PBEsol with ACBN0's U's predicts that stannite Cu2CdSnSe4 (I-42m) (HSE06-optimized structure) has a theoretical E_g of 0.25 eV. Experiment gives it a band gap of 0.98 eV.
QSGW with the vertex predicts that monoclinic NaSb (P21/c) (based on the r²SCAN-rVV10 crystal structure) has a theoretical E_g of 1.10 eV. In the lab, it shows a band gap of 0.82 eV.
GLLB-SC gives trigonal Bi4GeTe7 (P-3m1) (based on the r²SCAN-rVV10 crystal structure) a theoretical E_g of 1.05 eV. As measured, it has a band gap of 0.17 eV (layered, alternating Bi2Te3 quintuple and GeBi2Te4 septuple layers, PbBi4Te7 type, single crystal, 23 K, ARPES).
r2SCANh predicts that orthorhombic Cs3Cu2I5 (Pnma) (based on the r²SCAN-rVV10 crystal structure) has a theoretical E_g of 3.77 eV. Experiment gives Cs3Cu2I5 (Pnma) an optical gap of 4.25 eV (as the lowest-energy peak, at 10 K, by photoluminescence excitation spectroscopy, on a single crystal).
DFT (LDA) gives orthorhombic BiSeI (Pnma) a theoretical E_g of 1.35 eV. In experiments on it, the optical gap is 1.28 eV (optical absorption).
HSE06+D3 gives monoclinic PbCrO4 (P21/c) (remark: D3 may have made this false) a theoretical E_g of 2.92 eV. Experimentally, PbCrO4 (P21/c) has a band gap of 2.3 eV.
PBE0 predicts that brucite Mg(OH)2 (P-3m1) has a theoretical E_g of 6.92 eV.
PBE0 predicts that triclinic LiSrAl3N4 (P-1) (using the r²SCAN-relaxed structure) has a theoretical E_g of 4.82 eV. Measurements on it find an optical gap of 4.7 eV.
DFT-HSE06 predicts that α-TeO2 (P41212) (on the r2SCAN structure) has a theoretical E_g of 4.16 eV. As measured, it has an optical gap of 3.75 eV (α).
rev-vdW-DF2 gives orthorhombic FeSi2 (Cmce) a theoretical E_g of 0.67 eV. In the lab, it shows a band gap of 0.85 eV (β, direct).
r2SCANh predicts that chrysoberyl (BeAl2O4) has a theoretical E_g of 8.38 eV. Experiment gives it a band gap of 9.0 eV (approximate value).
HSEsol gives monoclinic Rb5Li6B11O22 (C2) a theoretical E_g of 6.06 eV.
PBE0 predicts that hexagonal ZrCl3 (P63/mcm) has a theoretical E_g of 1.89 eV.
mBJ predicts that monoclinic CsInTe2 (C2/c) (based on the r²SCAN-rVV10 crystal structure) has a theoretical E_g of 2.21 eV. Measurements on CsInTe2 (I4/mcm) find a band gap of 2.16 eV.
B3LYP gives rhombohedral CdCl2 (R-3m) (based on the r²SCAN-rVV10 crystal structure) (remark: it relaxed far from the starting structure) a theoretical E_g of 5.14 eV. Measurements on it find a band gap of 6.4 eV (single crystal, near-normal-incidence reflectance).
r2SCAN+D3 predicts that orthorhombic Cs2HgCl4 (Pnma) has a theoretical E_g of 3.41 eV.
optB88-vdW gives GaMo4S8 (F-43m) a theoretical E_g of 0.00 eV.
vdW-DF-cx predicts that monoclinic Li2In2GeSe6 (Cc) has a theoretical E_g of 1.16 eV. Measurements on it find a band gap of 2.3 eV (powder).
optB86b-vdW gives monoclinic NaB3O5 (P21/c) a theoretical E_g of 5.30 eV.
revPBE gives tetragonal Li2B4O7 (I41cd) a theoretical E_g of 5.69 eV. In the lab, it shows an optical gap of 7.3 eV (absorption edge).
B3LYP gives rhombohedral RbTbSe2 (R-3m) (remark: 4f levels left out) a theoretical E_g of 3.25 eV.
DFT-HSE06 gives monoclinic NiSO4·H2O (C2/c) a theoretical E_g of 5.60 eV.
optB88-vdW gives SmAlO3 (Pnma) (remark: 4f levels left out) a theoretical E_g of 4.77 eV.
AM05 gives monoclinic KPb2Cl5 (P21/c) (remark: it relaxed far from the starting structure) a theoretical E_g of 3.64 eV. As measured, it has a band gap of 4.79 eV (monoclinic).
G₀W₀@PBE gives sapphire (Al2O3) (using the r²SCAN-relaxed structure) a theoretical E_g of 9.19 eV. In experiments on Al2O3 (R-3c), the band gap is 8.7 eV (α, single crystal).
PBE0 gives anglesite (PbSO4) a theoretical E_g of 6.32 eV.
revTPSS predicts that CsYHgSe3 (Cmcm) has a theoretical E_g of 1.57 eV. Experiment gives it an optical gap of 2.54 eV (orthorhombic, single crystal, (001) face).
G₀W₀@HSE06 gives BaIn2O4 (P21/c) (on the r2SCAN structure) a theoretical E_g of 3.49 eV. As measured, BaIn2O4 (P21/c) has a band gap of 2.8 eV (monoclinic, powder, diffuse reflectance).
B3LYP predicts that orthorhombic Cs4Ge(P2Se6)2 (Pca21) (based on the r²SCAN-rVV10 crystal structure) (remark: it relaxed far from the starting structure) has a theoretical E_g of 2.42 eV. As measured, Cs4Ge(P2Se6)2 (orthorhombic) has a band gap of 2.0 eV.
BEEF-vdW gives orthorhombic GeS2 a theoretical E_g of 2.24 eV. In experiments on GeS2 (amorphous), the optical gap is 3.15 eV.
vdW-DF3-opt2 gives tetragonal Na3MoO4Cl (P4/nmm) a theoretical E_g of 4.26 eV.
vdW-DF-cx predicts that normal spinel MgAl2O4 has a theoretical E_g of 5.33 eV.